First-principles data

GGA-PBEsol gives rhombohedral Sb (uniaxial [0001] strain of +0.75%) a volume of 29.6 Å³/atom. As measured, unstrained Sb (R-3m) has a volume of 30.20 Å³/atom (diffraction).
PW91 gives In7N2P3As2 [Imm2] a calculated band gap of 0.00 eV.
PET-OMat-S (machine-learned potential) predicts that trigonal ScGe2SbS5 [P3m1, no. 156] (remark: doubtful: it includes the strain energy of another functional's geometry) has a formation energy of -0.66 eV/atom.
GGA-PBEsol gives cubic perovskite BaRuO3 [Pm-3m] a volume of 12.7 Å³/atom. When BaRuO3 (R-3m) is measured, the volume is 13.78 Å³/atom (diffraction).
GGA-PBE gives monoclinic PbGa2O4 [Cc, no. 9] (-1.5% isotropic strain within the (001) plane) a volume of 15.5 Å³/atom. In the lab, unstrained PbGa2O4 (P1) shows a volume of 15.07 Å³/atom (diffraction).
SevenNet-l3i5 (machine-learned potential) predicts that monoclinic CoNiAu2Sn4 [C2/m, no. 12] (-4.5% isotropic strain within the (001) plane) has an energy relative to the unstrained cell of 24.72 meV/atom and a mean in-plane stress, positive in tension of -4.417 GPa.
GGA-PBEsol gives trigonal MgCd2Te3 [P3m1, no. 156] a density of 5.144 g/cm³, a mean distance to the nearest neighbour of 2.803 Å, a lattice constant a of 4.583 Å, a lattice constant c of 22.43 Å and a mean distance from the Cd site to its 4 nearest neighbours of 2.812 Å.
LAK predicts that fcc Cu has a volume of 12.2 Å³/atom. Measurements on Cu (Fm-3m) find a volume of 11.81 Å³/atom (diffraction).
GGA-PBEsol gives matlockite-type BaFBr [P4/nmm] a mean electron effective mass of 0.51 m_e.
GGA-PBEsol gives a 2D form of W2MoS5Se (uniaxial strain ε_xx = -1%, x ∥ shortest lattice vector) a calculated band gap of 1.80 eV.
DFT-LDA predicts that hexagonal NbSbBr [P-6m2, no. 187] (+1% biaxial strain in (0001), no Poisson relaxation) has a calculated band gap of 0.00 eV.
GGA-PBE predicts that hexagonal LaH2Cl [P6/mmm, no. 191] has an elastic constant C33 of 170.4 GPa, an elastic constant C44 of 0.31 GPa and a Poisson's ratio (Hill average) of 0.357.
LDA+SOC gives orthorhombic PtNiGe2 [Pmn21, no. 31] (+1% isotropic strain within the (001) plane) a density of states within about 0.2 eV of the Fermi level of 0.333 states/eV per atom.
r²SCAN gives rhombohedral PbGeCSe [R3m, no. 160] (at 2 gigapascals) a volume of 23.8 Å³/atom.
GGA-PBE predicts that tetragonal Sr2HfRuO6 [P4/mmm, no. 123] (remark: doubtful) has a net magnetic moment of 0.20 μB/atom.
PET-OMAD-S (machine-learned potential) gives trigonal Ru2Se3Te [P3m1, no. 156] (remark: doubtful: it includes the strain energy of another functional's geometry) a formation energy of -0.10 eV/atom.